monoclinic Hf2N2Po (C2/c), start: r²SCAN by G₀W₀@r²SCAN -> min. Eg^dir (G0W0, r2SCAN start) 1.82 eV, difference between the direct and fundamental band gaps (G0W0 from r2SCAN) 0.08 eV
Li3Mg2Al7Sb4Te8 (P1), start: r²SCAN by G₀W₀@r²SCAN -> min. Eg^dir (G0W0, r2SCAN start) 2.46 eV, difference between the direct and fundamental band gaps (G0W0 from r2SCAN) 0.00 eV
WSeS (Pnma), start: r²SCAN by G₀W₀@r²SCAN -> min. Eg^dir (G0W0, r2SCAN start) 2.07 eV, difference between the direct and fundamental band gaps (G0W0 from r2SCAN) 0.29 eV [measured: WSeS (alloy, P63/mmc): optical gap 1.77 eV (1 layer, micro-photoluminescence peak)]
H3P7O9 (P1) by G₀W₀@r²SCAN -> min. Eg^dir (G0W0, r2SCAN start) 6.84 eV, difference between the direct and fundamental band gaps (G0W0 from r2SCAN) 0.12 eV
wurtz-stannite Li2CdGeO4, start: r²SCAN by G₀W₀@r²SCAN -> min. Eg^dir (G0W0, r2SCAN start) 5.21 eV, difference between the direct and fundamental band gaps (G0W0 from r2SCAN) 0.21 eV
triclinic Ba2Sc2(B2O5)(BO3)2 (P-1), start: r²SCAN by G₀W₀@r²SCAN -> min. Eg^dir (G0W0, r2SCAN start) 7.69 eV, difference between the direct and fundamental band gaps (G0W0 from r2SCAN) 0.07 eV
orthorhombic Al4SiC4 (Pnma), start: r²SCAN by G₀W₀@r²SCAN -> min. Eg^dir (G0W0, r2SCAN start) 2.36 eV, difference between the direct and fundamental band gaps (G0W0 from r2SCAN) 0.03 eV [measured: Al4SiC4 (hexagonal wurtzite-type Al4SiC4, P63mc): smallest direct gap 3.2 eV (phase modulated spectroscopic ellipsometry)]
orthorhombic InVO4 (indium vanadate) (Cmcm) by G₀W₀@r²SCAN -> min. Eg^dir (G0W0, r2SCAN start) 5.37 eV, difference between the direct and fundamental band gaps (G0W0 from r2SCAN) 0.00 eV
SrSnO2 (Pmmn), start: r²SCAN by G₀W₀@r²SCAN -> min. Eg^dir (G0W0, r2SCAN start) 2.45 eV, difference between the direct and fundamental band gaps (G0W0 from r2SCAN) 0.08 eV
monoclinic CdGeAs2N4 (P2_1), start: r²SCAN by G₀W₀@r²SCAN -> min. Eg^dir (G0W0, r2SCAN start) 3.34 eV, difference between the direct and fundamental band gaps (G0W0 from r2SCAN) 0.00 eV
monoclinic HoMoO4Cl (C2/m) by G₀W₀@r²SCAN (remark: 4f levels left out) -> min. Eg^dir (G0W0, r2SCAN start) 5.74 eV, difference between the direct and fundamental band gaps (G0W0 from r2SCAN) 0.32 eV
orthorhombic CsNa2BO3 (Pmmn) by G₀W₀@r²SCAN -> min. Eg^dir (G0W0, r2SCAN start) 6.72 eV, difference between the direct and fundamental band gaps (G0W0 from r2SCAN) 0.08 eV
TiO2 (C2/m), start: r²SCAN by G₀W₀@r²SCAN -> min. Eg^dir (G0W0, r2SCAN start) 4.02 eV, difference between the direct and fundamental band gaps (G0W0 from r2SCAN) 0.05 eV [measured: TiO2 (anatase, I41/amd): smallest direct gap 3.5 eV]
rhombohedral SiC (silicon carbide) (R3m), start: r²SCAN by G₀W₀@r²SCAN -> min. Eg^dir (G0W0, r2SCAN start) 4.55 eV, difference between the direct and fundamental band gaps (G0W0 from r2SCAN) 1.31 eV [measured: SiC (3C, F-43m): smallest direct gap 6.0 eV (298 K)]
NaNbSeS (P63mc), start: r²SCAN by G₀W₀@r²SCAN -> min. Eg^dir (G0W0, r2SCAN start) 1.79 eV, difference between the direct and fundamental band gaps (G0W0 from r2SCAN) 0.66 eV
triclinic Si4O8Se (P1), start: r²SCAN by G₀W₀@r²SCAN -> min. Eg^dir (G0W0, r2SCAN start) 3.96 eV, difference between the direct and fundamental band gaps (G0W0 from r2SCAN) 0.11 eV
cubic Sr3Mg3Sb4 (I-43d), start: r²SCAN by G₀W₀@r²SCAN -> min. Eg^dir (G0W0, r2SCAN start) 1.62 eV, difference between the direct and fundamental band gaps (G0W0 from r2SCAN) 0.07 eV
monoclinic Ba2Al2S5 (C2/c), start: r²SCAN by G₀W₀@r²SCAN -> min. Eg^dir (G0W0, r2SCAN start) 5.29 eV, difference between the direct and fundamental band gaps (G0W0 from r2SCAN) 0.12 eV
tetragonal CaB2C2 (I4/mcm) by G₀W₀@r²SCAN -> min. Eg^dir (G0W0, r2SCAN start) 1.62 eV, difference between the direct and fundamental band gaps (G0W0 from r2SCAN) 0.60 eV
rhombohedral BaC2O2N2 (barium cyanate) (R-3c) by G₀W₀@r²SCAN -> min. Eg^dir (G0W0, r2SCAN start) 7.24 eV, difference between the direct and fundamental band gaps (G0W0 from r2SCAN) 0.04 eV
rhombohedral Ca8Ga12O25(O2) (R3m), start: r²SCAN by G₀W₀@r²SCAN -> min. Eg^dir (G0W0, r2SCAN start) 5.69 eV, difference between the direct and fundamental band gaps (G0W0 from r2SCAN) 0.08 eV
tetragonal La2HgO2Te2 (P4_2/nmc), start: r²SCAN by G₀W₀@r²SCAN -> min. Eg^dir (G0W0, r2SCAN start) 2.53 eV, difference between the direct and fundamental band gaps (G0W0 from r2SCAN) 0.71 eV
Zn3SeS2 (Imm2), start: r²SCAN by G₀W₀@r²SCAN -> min. Eg^dir (G0W0, r2SCAN start) 3.27 eV, difference between the direct and fundamental band gaps (G0W0 from r2SCAN) 0.00 eV
monoclinic ZnAl2TiN4 (Pc), start: r²SCAN by G₀W₀@r²SCAN -> min. Eg^dir (G0W0, r2SCAN start) 5.01 eV, difference between the direct and fundamental band gaps (G0W0 from r2SCAN) 0.31 eV